Simulation summary

compound	space group	case	theory	remark	volume [Å³/atom]	measured
layered perovskite Sr₂MoO₄	I4/mmm, no. 139	-	PET-OMat-S (machine-learned potential)	-	14.9	-
SrAuAl₂Ge	I4mm, no. 107	-	r2SCAN meta-GGA	-	20.9	-
Hf₃Pt₂NiAl₃	P6̄2m, no. 189	ε_[0001] = +2.4%, uniaxial	PET-OMAD-S (machine-learned potential)	-	16.6	-
silver orthovanadate (Ag₃VO₄)	Imm2, no. 44	-	GGA-PBEsol	-	15.5	Ag3VO4 (C2/c): volume 14.55 Å³/atom (153 K, diffraction)
C₁₄H₈O₂	P2₁/c, no. 14	-	PET-OMat-S+D3(BJ) (machine-learned potential)	doubtful: it relaxed to a cell whose proportions differ from the given one's by over 8%	9.4	volume 9.86 Å³/atom (230 K, diffraction)
Au3Ni4In2	C2/m	-1% biaxial strain in the (001) plane	PET-OMAD-S (machine-learned potential)	-	14.4	-
ordered TiIn₀.₅Al₀.₅	P4/mmm, no. 123	(100)-plane biaxial strain: +1.6%	r2SCAN meta-GGA	-	17.9	-
In₂Al₄N₃As₃	P3m1, no. 156	-	N12	-	17.3	-
Sr₂PtAuIn₁₂	I4/mmm, no. 139	-	vdW-DF-C09	-	26.2	-
Hf₂Ti₂SnS₁₀	C2/m, no. 12	(100)-plane biaxial strain: +1.6%	r²SCAN+D3(BJ)	-	21.7	-
SrNiPtSn₂	P4/nmm, no. 129	-	PET-OMat-S (machine-learned potential)	-	22.6	-
ordered In₀.₅Ga₀.₅Se	P4₂/m, no. 84	-	rSCAN	-	37.4	-
C12H10Cl2HgN2O4	P-1	-1.5% biaxial strain in the (001) plane	rVV10	-	10.9	unstrained C12H10Cl2HgN2O4 (P-1): volume 11.63 Å³/atom (298 K, diffraction)
Ni2Mo3O8	P63mc	+1% biaxial strain in the (0001) plane	GGA-PBEsol	doubtful: this method may have relaxed the cell to another structure than the given one	11.1	-
AlB2-type VB2	P6/mmm	-2.4% biaxial strain in the (0001) plane	DFT-LDA	-	7.2	unstrained VB2 (P6/mmm): volume 7.93 Å³/atom (295 K, diffraction)
CoAuSn₂	P3̄m1, no. 164	-	PET-OMat-S (machine-learned potential)	-	19.9	-
HfCuSiAs	P4/nmm	-	r2SCAN meta-GGA	-	15.8	-
Mo₄CrSi₃	I4/mcm, no. 140	(100)-plane biaxial strain: +1%	MACE-MPA-0 (machine-learned potential)	-	13.8	-
V2Mn4GeSi	P4/mmm	P4/mmm order with 33% unlike pairs	MACE-MPA-0 (machine-learned potential)	-	11.8	-
Sc5SeS4	Immm	-1% uniaxial strain along [100]	GGA-PBEsol	-	17.5	-
Al₆N₂P₃As	P3m1, no. 156	-	MACE-MPA-0 (machine-learned potential)	-	17.5	-
NbW₄Mo₅	P4/mmm, no. 123	ε_[001] = -2%, uniaxial	GGA-PBEsol	-	15.5	-
C₁₀H₆S₂	P1̄, no. 2	P = 1 GPa	rVV10	-	10.5	C10H6S2 (P-1) at ambient pressure: volume 11.80 Å³/atom (298 K, diffraction)
SrAg₂S₂	P3̄m1, no. 164	-	r2SCAN meta-GGA	-	22.3	-
Pd₅NiGe₄	Pm, no. 6	ε_[100] = +1.5%, uniaxial	HSE12s	-	15.3	-
C₁₄H₁₄N₄O₄	P1̄, no. 2	-	r²SCAN+D3(BJ)	-	9.1	volume 9.93 Å³/atom (298 K, diffraction)
TaNbSn4	I422	+4.5% biaxial strain in the (110) plane	GGA-PBEsol	-	23.2	-
Mn₄CoIr₃	I4/mmm, no. 139	-	MACE-MPA-0 (machine-learned potential)	-	13.6	-
Y3Sc3Al2N8	R3m	-1.5% uniaxial strain along [1-100]	r2SCAN meta-GGA	-	11.7	-
Nb₂Pt	P4/nmm, no. 129	-	r²SCAN+rVV10	-	17.1	-
KFeO₆Br	P312, no. 149	P = 5 GPa	r2SCAN meta-GGA	-	12.7	-
Ba₃Mg₄Zn₂Sb₆	P31m, no. 157	ε_[112̄0] = -0.8%, uniaxial	PET-MAD-S 1.6 (machine-learned potential)	-	31.1	-